DFT results

## Nb₂W₂As₃P₅ (Cm, #8), uniaxial strain ∥ [010]: +2%, transverse dimensions constant
PBEsol results
calculated band-gap energy: 0.00 eV

## LiO4I (I41/a)
revPBE results
effective mass of electrons: 0.72 m_e

## SnGeTe₂, ultrathin sheet
PBEsol results
remark: doubtful
ionization energy: 3.98 eV

## PdCu2O4 (I41/a)
PET-MAD-S 1.6 (machine-learned potential) results
lowest optical-branch frequency at the BZ center (negative for an imaginary mode): 122.6 1/cm

## rhombohedral dichromium triselenide
PBE results
formation energy: -0.53 eV per atom
experiment: Cr2Se3 (γ): formation enthalpy = -0.51138 eV/atom (298 K)

## TaNbO5 (P21/m), -3.6% uniaxial strain along [010], other dimensions held
PBEsol results
average nearest-neighbour interatomic distance: 1.864 Å
smallest first-neighbour distance of tantalum: 1.853 Å
distance from Ta to its farthest first-shell neighbor: 2.191 Å

## TaMoS₃Se (P3m1, #156), uniaxial strain ε = -2% along [11̄00]
LDA results
near-Fermi-level density of states (DOS, window half-width ≈ 0.2 eV): 0.444 states/eV per atom
E_strained − E_unstrained: 4.418 meV atom⁻¹
uniaxial stress σ (positive in tension): -3.838 GPa

## IrO₂ (iridium dioxide) (Fm3̄m, #225), at the lattice parameters of HfO₂
PBE results
magnetization M: 0.00 μ_B/atom

## Ga8Te3Se3S2 (Pm)
r²SCAN+D3(BJ) results
harmonic average of the effective mass of holes over crystal directions: 0.333 m_e

## zirconium titanium oxide (ZrTi₃O₈) (Cm, #8), (100) in-plane biaxial strain of +2.4%, no out-of-plane cell relaxation
PBE results
remark: doubtful
effective mass of electrons: 2.63 m_e

## SiO₂ (silicon dioxide) (P6₂22, #180)
r2SCAN results
volume per atom: 13.6 Å^3/atom
experiment: volume = 13.23 Å³/atom (diffraction)

## parkerite-type Pd₃Bi₂Se₂, (100)-plane biaxial strain: +2%
PBE results
volume per atom: 23.1 Å^3/atom

## Sn₃Ge₃N₈ (Pm, #6)
PBEsol results
remark: doubtful
harmonic average of the effective mass of holes over crystal directions: 2.436 m_e

## Ga₄P₃As (Amm2, #38), at 1.5 gigapascals
PET-OMat-S (machine-learned potential) results
volume per atom: 21.1 Å^3/atom

## NaCl-type lithium hydride, uniaxial strain ε = -0.8% along [111]
PBEsol results
cell parameter a: 3.964 Å
crystallographic density D_x: 0.848 g/cm3
average nearest-neighbour interatomic distance: 1.982 Å
smallest first-neighbour distance of hydrogen: 1.982 Å
distance from H to its farthest first-shell neighbor: 1.982 Å
⟨ε_⊥⟩: 0.047 %
experiment: unstrained LiH (Fm-3m): density = 0.78 g/cm³ (288 to 293 K); unstrained LiH (NaCl type, Fm-3m): a = 4.086 Å

## Hf₂SeSF₄ (P4/mmm, #123), applied [001]–[110] shear of +1.8%
PBE results
E_strained − E_unstrained: 0.535 meV atom⁻¹
shearing stress: 0.441 GPa

## strontium hafnium lead oxide (Sr₂HfPbO₆) (I4/m, #87)
r2SCAN results
volume per atom: 14.1 Å^3/atom

## TiHfCN (P4/mmm)
SevenNet-l3i5 (machine-learned potential) results
Hill-averaged shear modulus G_H: 164.7 GPa
Hill Young's modulus E_H: 409.8 GPa
c11: 449.4 GPa
c12: 169.8 GPa
c13: 140.2 GPa
c33: 621.0 GPa

## ZrHf2S4Se2 (P3m1)
PBE+D3(BJ) results
effective mass of electrons: 0.51 m_e

## Mo2S3 (P21/m), +2.4% biaxial strain in the (100) plane, other dimensions held
PBE results
near-Fermi-level density of states (DOS, window half-width ≈ 0.2 eV): 0.474 states/eV per atom
E_strained − E_unstrained: 12.64 meV atom⁻¹
average in-plane stress (σ_xx + σ_yy)/2 (tensile > 0): 5.026 GPa

## lanthanum scandium aluminum oxide (LaScAl₂O₆) (Imm2, #44)
PBEsol results
effective mass of electrons: 1.59 m_e

## scandium aluminum nitride (ScAlN₂) (P4/mmm, #123)
r2SCAN results
Hill-averaged shear modulus G_H: 183.8 GPa
Hill Young's modulus E_H: 436.3 GPa
c11: 503.9 GPa
c12: 54.13 GPa
c13: 140.8 GPa

## HgZnSeTe (R3m, #160)
Stillinger-Weber (force field) results
compression modulus: 55 GPa

## zirconium iron germanide (ZrFe₆Ge₆) (P6/mmm, #191), ISPIN = 1
PBEsol results
remark: doubtful: it includes the strain energy of another functional's geometry
energy difference E − E(FM start): 116.1 meV per Fe atom

## zincblende gallium(III) arsenide (F4̄3m, #216), (110)-plane biaxial strain: +1.5%
GFN1-xTB (tight binding) results
E_strained − E_unstrained: 3.621 meV atom⁻¹
average in-plane stress (σ_xx + σ_yy)/2 (tensile > 0): 1.604 GPa

## CdSnPCl (P3m1)
optB88-vdW results
near-Fermi-level density of states (DOS, window half-width ≈ 0.2 eV): 0.185 states/eV per atom

## SnSiS₄ (P2/m, #10)
PBE+D3(BJ) results
effective mass of electrons: 0.30 m_e

## cubic BaFeO₃ (Pm3̄m, #221), (001)-plane biaxial strain: -0.5%
PBEsol results
near-Fermi-level density of states (DOS, window half-width ≈ 0.2 eV): 0.216 states/eV per atom
spin polarisation near the Fermi level: -16.77 %
largest local spin magnetic moment μ_spin: 2.714 μ_B
E_strained − E_unstrained: 0.504 meV atom⁻¹
average in-plane stress (σ_xx + σ_yy)/2 (tensile > 0): -1.478 GPa

## calcium strontium ruthenium oxide (CaSrRu₂O₆) (Fm3̄m, #225)
PBEsol results
magnetization M: 0.33 μ_B/atom

## Sc7InN8 (C2/m)
PBE results
formation energy: -1.62 eV per atom

## scandium gallium oxide (ScGaO₃) (P6₃/mmc, #194), (0001)-plane biaxial strain: +1%
PBEsol results
cell parameter a: 3.322 Å
cell length c: 11.61 Å
crystallographic density D_x: 4.868 g/cm3
average nearest-neighbour interatomic distance: 1.973 Å
smallest first-neighbour distance of gallium: 1.918 Å
distance from Ga to its farthest first-shell neighbor: 1.941 Å

## GeSi₂N₄ (Cc, #9)
PBE+D3(BJ) results
remark: doubtful: it includes the strain energy of another functional's geometry
formation energy: -0.79 eV per atom